Within GW (G0W0@PBE), CsPbBrCl2 perovskite [P4/mmm, tetragonal] (+0.75% strain applied along the [001] axis) is found to have a theoretical minimum direct band gap of 2.706 eV. Experimentally, unstrained CsPbBrCl2 (alloy, Pnma) has a band gap of 2.88 eV.

Within PBE0, wurtzite InSb [P6_3mc, hexagonal] (remark: doubtful: the run may have ended in a false, metastable or unconverged electronic or spin state) is found to have a theoretical band gap of 0.36 eV. As measured, InSb (F-43m) has a band gap of 0.17 eV (298 K).

Within HSE06@PBE, Ta2O5 [Cmmm] (+2% biaxial strain in the (100) plane) is found to have a theoretical band gap of 3.96 eV. Experimentally, unstrained Ta2O5 (orthorhombic) has a band gap of 4.1 eV.

Within GFN1-xTB (tight binding), orthorhombic NbW2MoSe8 [Pmm2, orthorhombic] (-3% strain applied along the [001] axis) is found to have a density of states N(E) averaged over approximately E_F ± 0.4 eV of 0.311 states/eV per atom, a strain energy E_s of 7.710 meV/atom and a uniaxial stress (tension positive) of -4.485 GPa.

spinel ZnSc2O4 was studied in LDA, where its B_0 equals 176 GPa.

Ti2Sn2S7Se [P3m1] (+1.6% uniaxial strain along [1-100]) was studied in PBE+D3(BJ) (remark: doubtful: the cells may differ in a second way, such as a distortion that only some of them made, so their differences needn't come from the stated change), where its strain energy E_s equals 1.606 meV/atom and its uniaxial stress (tension positive) equals 1.754 GPa.

monoclinic Hf2ZrGeSi2N8 [C2, monoclinic] (+2% strain along [010], no Poisson relaxation) was studied in PBEsol, where its theoretical band gap equals 1.75 eV.

orthorhombic FeB [Pnma, orthorhombic] (-1% strain applied along the [001] axis) was studied in PBEsol, where its lattice constant a equals 5.331 Å, its b equals 2.950 Å, its unit cell dimension c equals 3.918 Å, its D_calc equals 7.185 g/cc, its average nearest-neighbor distance ⟨d_NN⟩ equals 1.947 Å and its shortest center-to-vertex distance in the Fe coordination polyhedron equals 2.102 Å. As measured, FeB (Pnma) has a = 5.51, b = 2.95, c = 4.06 Å (powder, room-temperature XRD, on the paper's own axes). As measured, unstrained FeB (Pnma) has a density of 6.75 g/cm³.

Within PBE0, tetragonal ordered PbHf0.5Ti0.5O3 [P4/mmm, tetragonal] (15 GPa) is found to have a theoretical band gap of 3.48 eV.

cubic BaMoO3 was studied in PBE, where its average volume per atom equals 13.4 Å³ per atom.

Within LDA, trigonal LaYO3 [P3m1, trigonal] (10 GPa) is found to have a theoretical band gap of 4.00 eV.

monoclinic Ga3AsSb2 [Cc, monoclinic] (ordered variant in P1) was studied in PBE (remark: doubtful: it includes the strain energy of another functional's geometry), where its heat of formation equals -0.20 eV/atom.